Calculated properties

- wurtzite CdS: r2SCAN (remark: without LO-TO splitting) highest optical phonon frequency at Γ 295 cm⁻¹ [experiment: CdS (F-43m): highest zone-centre phonon 246 cm⁻¹ (film, 4.1 nm, 100 K, in situ resonant Raman)]
- ZnCdMgS3 (P3m1, #156), -3.6% biaxial strain in the (0001) plane: HSE06 calculated smallest direct gap 2.632 eV
- VTiGe (I4/mmm, #139), +0.5% uniaxial strain along [100]: HSEsol mean atomic volume 14.4 A^3/atom
- HgPb2Mg3S6 (P3m1, #156): r2SCAN+rVV10 enthalpy of formation -1.02 eV per atom
- W3CrSi8 (C222, #21): SevenNet-l3i5 (machine-learned potential) enthalpy of formation -0.30 eV per atom
- BiMg2CaAs (P3m1, #156): LDA calculated smallest direct gap 0.360 eV
- CdCa2SeO6 (R3, #146), on the lattice of Ca2CdTeO6: SCAN+rVV10 calculated smallest direct gap 1.614 eV
- Ga2In3As2P3 (R3m, #160): r2SCAN density 4.911 g/cm^3, average nearest-neighbor distance 2.476 Å, a 4.102 Å, c-axis length 50.58 Å, mean P-site bond distance (CN = 4) 2.491 Å
- Al3NiPtRh (P3m1, #156), -3% biaxial strain in the (0001) plane: r2SCAN DOS within ~0.2 eV of EF 0.484 states/eV per atom, directionally averaged bare plasma frequency 6.277 eV, basal-plane Drude plasma energy ħω_p 6.234 eV, intraband plasma energy for polarisation parallel to the c axis 6.362 eV, product of resistivity and electron mean free path, averaged over directions 8.960 10⁻¹⁶ Ω m², basal-plane ρλ 9.227 10⁻¹⁶ Ω m²
- AlGaSe3 (Cc): SevenNet-l3i5 (machine-learned potential) S-wave velocity of the polycrystalline material 1.605 km/s, Debye temperature derived from elastic moduli 173.9 K
- AuNbHf2 (P4/mmm, #123): LDA DOS within ~0.2 eV of EF 0.940 states/eV per atom, ⟨vF⟩ 4.130 10⁵ m/s
- Mo2WS4Te2 (Cm, #8): AK13 reciprocal of the direction-averaged inverse hole effective mass 1.056 m0
- Cu2MgBaP2 (P-3m1, #164): r2SCAN lowest optical phonon frequency at Γ (imaginary shown as negative) 82.39 cm⁻¹
- Ca2SrTe3 (P-3m1, #164): PBEsol εs 12.3
- Zn2RhCa (R3m, #160): PBEsol product of resistivity and electron mean free path, averaged over directions 14.08 10⁻¹⁶ Ω m², basal-plane ρλ 11.69 10⁻¹⁶ Ω m², (ρλ)_c 23.79 10⁻¹⁶ Ω m², VRH Poisson's ratio 0.330, longitudinal sound velocity vl (polycrystalline) 4.067 km/s, S-wave velocity of the polycrystalline material 2.050 km/s
- NiRuLaP2 (I-4m2, #119): r2SCAN-L mean atomic volume 17.2 A^3/atom
- TiTe (I41md, #109): SOGGA11 mean atomic volume 21.6 A^3/atom [experiment: TiTe (P63/mmc): volume 20.34 Å³/atom (diffraction)]
- Mo3SnS6Te2 (P3m1, #156): BEEF-vdW enthalpy of formation -0.46 eV per atom
- InTl2Sc3Te6 (C2/m, #12): HSE06 calculated Eg 0.40 eV
- NbLu6O12 (R-3, #148): MACE-MPA-0 (machine-learned potential) elastic stiffness c44 65.96 GPa, VRH Poisson's ratio 0.310, longitudinal sound velocity vl (polycrystalline) 5.170 km/s, S-wave velocity of the polycrystalline material 2.711 km/s, Debye temperature derived from elastic moduli 385.2 K
- CaZn7O8 (P3m1), +1.5% biaxial strain in the (10-10) plane: PBE0 calculated smallest direct gap 3.421 eV
- AgMgAsO4 (Cmcm, #63): LDA (remark: doubtful) reciprocal of the direction-averaged inverse hole effective mass 2.446 m0
- Zr2N2Te (P63/mmc, #194), at 10 GPa: SevenNet-0 (machine-learned potential) lowest optical phonon frequency at Γ (imaginary shown as negative) 68.98 cm⁻¹
- IrMnBr6 (R-3, #148): HSE06 (remark: doubtful) mean atomic volume 26.6 A^3/atom
- Pd2BaSi (R-3m, #166), on the lattice of BaPd2Ga: r2SCAN+rVV10 DOS within ~0.2 eV of EF 0.565 states/eV per atom, ⟨vF⟩ 5.857 10⁵ m/s
- YLuNi2Sb2 (P-4m2): r2SCAN+rVV10 mean atomic volume 20.4 A^3/atom
- InGaAlPTe3 (Cm): HSE06 calculated Eg 0.86 eV
- KLi2Bi (Pmmn): HSE06 mean atomic volume 29.1 A^3/atom
- SnTl2ZnSb4 (I-42m, #121): r2SCAN (remark: without LO-TO splitting) highest optical phonon frequency at Γ 179 cm⁻¹
- MgCa5Te6 (P31m, #157): LDA calculated Eg 1.84 eV
- PtNbTa (Fmmm, #69), on the lattice of TaNbCo: r2SCAN+rVV10 DOS within ~0.2 eV of EF 0.783 states/eV per atom
- NiCo3Rh2 (C2/m, #12), +2% uniaxial strain along [001], other dimensions held: PBEsol calculated Eg 0.00 eV